We ran PET-OMAD-S (machine-learned potential) on InAlP2 [P-4m2] (remark: without LO-TO splitting) and found that its highest-frequency Γ mode without LO–TO splitting is 422 cm^-1.
We ran HSE06 on TiTa2Ge2Si4 [C222] and found that its density of states within about 0.2 eV of the Fermi energy is 0.192 states/eV per atom.
When LaNiAl4Ge2 [R-3m] (-2% (0001) biaxial strain) is calculated with r2SCAN, the lowest zone-center optical phonon frequency (negative if imaginary) is 89.59 cm^-1.
Measurements on unstrained Sr2Sb2O2S3 (P21/c) find a band gap of 2.44 eV (powder, diffuse reflectance). When Sr2Sb2O2S3 [C2/m] (-2.4% (001) biaxial strain) is calculated with DD-RSH-CAM, the calculated band gap is 1.78 eV.
We ran PET-OMAD-S (machine-learned potential) on Ca2Rh2Hg [Immm] and found that its bulk modulus is 79 GPa.
We ran r2SCAN+D3(BJ) on MgAl2Se4 [I-42m] (+1.5% (001) biaxial strain) and found that its static ε_r is 7.5.
As measured, Mg2GeO4 (spinel, Fd-3m) has an optical gap of 5.1 eV (film, spectroscopic ellipsometry). We ran HSE06 on Mg2GeO4 [Imma] (ε_[001] = -1%, uniaxial) and found that its calculated smallest direct gap is 4.974 eV, its E_strain is 0.610 meV/atom and its σ (uniaxial, tension positive) is -1.904 GPa.
When VMoSi3Ge [Cm] is calculated with LDA, the density of states within about 0.4 eV of the Fermi energy is 0.340 states/eV per atom.
When Hf2TaW2N5 [P3m1] is calculated with MACE-MPA-0 (machine-learned potential) (remark: without LO-TO splitting), the highest-frequency Γ mode without LO–TO splitting is 479 cm^-1.
We ran HSE06 on Cd5S4Se [Imm2] and found that its calculated smallest direct gap is 1.861 eV.
In the lab, TbCo2Si2 (I4/mmm) shows a volume of 14.82 Å³/atom (diffraction). We ran PBEsol on TbCo2Si2 [I4/mmm] and found that its mean atomic volume is 14.1 Å3/atom.
When Be2Cu [Fd-3m] is calculated with HISS+SOC, the density of states within about 0.2 eV of the Fermi energy is 0.131 states/eV per atom.
We ran r2SCAN on Cd3In3P3Se2S [Cm] (1.5 GPa) and found that its calculated band gap is 1.13 eV.
When CsK2Br3 [I4/mmm] is calculated with r2SCAN, the E − E(P-3m1) is 21.74 meV/atom.
When ScCd2BiO6 [R3] (fixed ScZn2BiO6 cell) is calculated with r2SCAN, the lowest zone-center optical phonon frequency (negative if imaginary) is 100.5 cm^-1, the orientationally averaged electronic relative permittivity ε_r,∞ is 4.701, the isotropically averaged refractive index n(λ → ∞) is 2.168 and the n_e − n_o is -0.028.
When YFe2Ga2C [P4/mmm] is calculated with HSE06, the mean atomic volume is 13.3 Å3/atom.